Computed values

According to GGA-PBE, Ru3Ti (space group Immm) has a volume of 14 Å³ per atom.
According to PBE+D3(BJ), ordered InSe0.75S0.25 (space group P3m1) has a lattice constant a of 3.995 Å, a lattice constant c of 16.62 Å, a density of 5.266 g/cm³, a mean distance to the nearest neighbour of 2.630 Å, a shortest distance from Se to its first shell of neighbours of 2.650 Å and a longest distance from Se to its first shell of neighbours of 2.653 Å.
According to SevenNet-0 (machine-learned potential), 21R-silicon carbide (space group R3m) (uniaxial strain ∥ [0001]: +1.5%, transverse dimensions constant) has an energy relative to the unstrained cell of 3.046 meV/atom and a uniaxial stress, positive in tension of 6.135 GPa.
According to PBE+U, Li2FeCr3O8 (space group Cc) has a largest spin moment on one atom of 4.290 μB.
According to PBE+D3(BJ), InAlPSb (space group P3m1) (remark: without LO-TO splitting) has a highest zone-center phonon frequency of 409 cm⁻¹.
According to SevenNet-0 (machine-learned potential), EuZn2PAs (space group P3m1) has a lowest optical phonon at the zone centre (negative if imaginary) of 65.97 cm⁻¹.
According to PBE0@PBE, Cd3SeTe2 (space group P3m1) (-0.5% uniaxial deformation along [1-100]) has a calculated band gap of 1.6 eV.
At the GGA-PBE level, PZT 50/50 (space group R3m) (remark: without LO-TO splitting) shows a highest zone-center phonon frequency of 766 cm⁻¹.
At the PBE+D3(BJ) level, HfMoSe4 (space group P-3m1) (ε_biax = +0.75% in the (0001) plane) shows a lattice constant a of 3.482 Å, a lattice constant c of 25.26 Å, a density of 7.392 g/cm³, a mean distance to the nearest neighbour of 2.610 Å, a shortest distance from Mo to its first shell of neighbours of 2.571 Å and a longest distance from Mo to its first shell of neighbours of 2.575 Å.
At the GGA-PBEsol level, LaBiFe2O6 (space group R32) (-1.6% biaxial strain in the (0001) plane) shows a net magnetic moment of 0.6 μB per atom.
According to GGA-PBEsol, A7 antimony (-1.2% uniaxial deformation along [0001]) has an energy relative to the unstrained cell of 0.705 meV/atom and a uniaxial stress, positive in tension of -0.545 GPa.
At the optB88-vdW level, HfVO4 (space group I-4m2) shows a net magnetic moment of 0.2 μB per atom.
At the vdW-DF2 level, WVS2Se2 (space group P3m1) shows a density of states at the Fermi level of 0.229 states/eV per atom, a spin polarisation near the Fermi level of -75.47 % and a largest spin moment on one atom of 0.955 μB.
At the GGA-PBE level, HfFe2AlSb (space group P4mm) shows a density of states within about 0.4 eV of the Fermi level of 0.842 states/eV per atom and a largest spin moment on one atom of 2.339 μB.
According to PET-MAD-S 1.6 (machine-learned potential), SnBi2Se4 (space group Cccm) has a formation energy of -0.3 eV per atom.
According to SCAN, Ba2TiNbO6 (space group P4/mmm) has a formation energy of -3.4 eV per atom.
At the r2SCAN meta-GGA level, a two-dimensional (2D) nanosheet of bismuth sulfide (in-plane εxx = εyy = -1%) shows an electron affinity of 5.1 eV.
According to PET-OMat-S (machine-learned potential), Ta2WCN2 (space group Pm) has a bulk modulus of 311 GPa.
At the GGA-PBEsol level, NbMo (space group Cmmm) shows a density of states within about 0.2 eV of the Fermi level of 0.630 states/eV per atom and a mean Fermi velocity of 7.468 10⁵ m/s.
According to GGA-PBE, dwornikite (H2NiSO5) (+1% uniaxial deformation along [001]) has a longest distance from S to its first shell of neighbours of 1.508 Å and a mean transverse strain of -0.267 %.
At the revTPSS level, Ti2NiSi (space group I-4m2) shows a density of states within about 0.2 eV of the Fermi level of 0.954 states/eV per atom and a mean Fermi velocity of 2.162 10⁵ m/s.
According to vdW-DF-C09, Cu2CdSnO4 (space group P4mm) has a density of states within about 0.2 eV of the Fermi level of 0.335 states/eV per atom and a largest spin moment on one atom of 0.001 μB.
According to HSE06@PBE, a two-dimensional (2D) nanosheet of antimony triiodide has an ionization potential of 6.6 eV.
At the optB88-vdW level, TiMoN2 (space group P-6m2) shows a volume of 12 Å³ per atom.
At the GGA-PBE level, HfWO2 (space group P-6) shows a density of states within about 0.4 eV of the Fermi level of 0.560 states/eV per atom.
According to GGA-PBEsol, CsSnClI2 (space group P4/mmm) (under 1 GPa) has a volume of 40 Å³ per atom.
According to rev-vdW-DF2, TiW2NbSi4 (space group Pmm2) (-1% uniaxial deformation along [010]) has a volume of 15 Å³ per atom.
At the SevenNet-l3i5 (machine-learned potential) level, TiTa2Nb5C4 (space group P3m1) shows an elastic constant C44 of 61.26 GPa, a Poisson's ratio (Hill average) of 0.327, a longitudinal speed of sound in a polycrystal of 5.829 km/s, a transverse speed of sound in a polycrystal of 2.958 km/s and an elastic Debye temperature of 408.2 K.
At the GGA-PBEsol level, Sr2TiSnO6 (space group Fm-3m) shows a formation energy of -2.8 eV per atom.
According to PW91, AuAg3Sn4 (space group P2/m) (using the AuCu3Sn4 cell parameters) has a density of states within about 0.2 eV of the Fermi level of 0.314 states/eV per atom.
According to GGA-PBEsol, HfN (space group Fm-3m) (on the lattice of TiN) (remark: without LO-TO splitting) has a highest zone-center phonon frequency of 724 cm⁻¹.
According to r2SCAN+rVV10, WSeS (space group P-6m2) has a calculated band gap of 0.7 eV. When WSeS (P3m1) is measured, the optical gap is 1.84 eV (film, 1 layer, photoluminescence band centre).